First-principles data

We ran DFT (r2SCAN) on AgH2OCl (Pmma) (-1% biaxial strain in the (001) plane) and found that its cell volume per atom is 13.8 Å³/atom.
When Ag2Sn3PbAs6 (P1, #1) is calculated with HISS, the cell volume per atom is 27.7 Å³/atom.
We ran PET-MAD-S 1.6 (machine-learned potential) on LaZnHfAs3 (P21/m) (-1.2% uniaxial strain along [001]) and found that its cell volume per atom is 22.9 Å³/atom.
When 1T-VSe2 (P-3m1) (at 0.5 GPa) is calculated with r2SCAN+D3(BJ), the cell volume per atom is 20.0 Å³/atom.
When ZrMoSi (Pnma, #62) ((100)-plane biaxial strain: -2%) is calculated with PET-OMat-S (machine-learned potential), the cell volume per atom is 16.6 Å³/atom.
We ran hybrid DFT (HSE06) on B6As5Sb (Pm) (-2% biaxial strain in the (100) plane) and found that its cell volume per atom is 13.8 Å³/atom.
We ran DFT (r2SCAN) on ordered Ga0.2Al0.8P0.4Sb0.5As0.1 (C2, #5) ((001)-plane biaxial strain: -1%) and found that its cell volume per atom is 24.6 Å³/atom.
When Au4CuBi4 (I-42m) (at 2 GPa) is calculated with vdW-DF3-opt1, the cell volume per atom is 23.3 Å³/atom.
We ran DFT (r2SCAN) on Nb5Re2 (R-3m) and found that its cell volume per atom is 16.9 Å³/atom.
We ran PET-OMat-S (machine-learned potential) on Ta2NbN3 (P-6) and found that its cell volume per atom is 11.6 Å³/atom.
We ran DFT-PBEsol on vacancy-ordered double perovskite rubidium hexachloroplatinate(IV) ((001)-plane biaxial strain: -0.5%) and found that its cell volume per atom is 26.8 Å³/atom. In experiments on unstrained Rb2PtCl6 (Fm-3m), the volume is 26.82 Å³/atom (diffraction).
When Ba2SiO4 (barium orthosilicate) (P2_1/m, #11) ((100)-plane biaxial strain: -3.6%) is calculated with MACE-MPA-0+D3(BJ) (machine-learned potential), the cell volume per atom is 17.2 Å³/atom. In the lab, unstrained Ba2SiO4 (Pnma) shows a volume of 15.84 Å³/atom (diffraction).
We ran DFT-PBEsol on ordered CaZr0.5Ti0.5N2 (P4mm, #99) and found that its cell volume per atom is 14.4 Å³/atom.
We ran DFT-PBEsol on Ni3Se2 (Cmcm) and found that its cell volume per atom is 13.4 Å³/atom. In experiments on Ni3Se2 (R32), the volume is 15.22 Å³/atom (diffraction).
We ran MACE-MPA-0 (machine-learned potential) on Ta6CrMo5 (Immm, #71) and found that its cell volume per atom is 16.6 Å³/atom.
When Hf2Co3Si (P6_3/mmc, #194) is calculated with MACE-MPA-0 (machine-learned potential), the cell volume per atom is 13.7 Å³/atom.
We ran CHGNet 0.3.0 (machine-learned potential) on β-cobalt and found that its cell volume per atom is 10.8 Å³/atom. Measurements on it find a volume of 11.17 Å³/atom (diffraction).
We ran MACE-MPA-0 (machine-learned potential) on μ-phase Ta7Fe6 and found that its cell volume per atom is 14.7 Å³/atom.
When AgInSe2 (P42/m) (-0.5% uniaxial strain along [100]) is calculated with PET-MAD-S 1.6 (machine-learned potential), the cell volume per atom is 33.3 Å³/atom. Experimentally, unstrained AgInSe2 (I-42d) has a volume of 27.00 Å³/atom (diffraction).
When Rb2SiSb2 (Ibam, #72) ((010)-plane biaxial strain: -0.5%) is calculated with MACE-MPA-0 (machine-learned potential), the cell volume per atom is 39.3 Å³/atom.
We ran hybrid DFT (HSE06) on Sr2Ca3Ir2 (C2/m, #12) and found that its cell volume per atom is 29.7 Å³/atom.
We ran r2SCAN+rVV10 on ZrNbGaC (P-3m1, #164) (0% unlike-species pairs, P3m1 ordering) and found that its cell volume per atom is 15.6 Å³/atom.
When PtTaNbTe6 (Cm) (+1.5% biaxial strain in the (001) plane) is calculated with r2SCAN+rVV10, the cell volume per atom is 28.1 Å³/atom.
We ran DFT-PBEsol on BaSb3 (P21/c) and found that its cell volume per atom is 34.7 Å³/atom.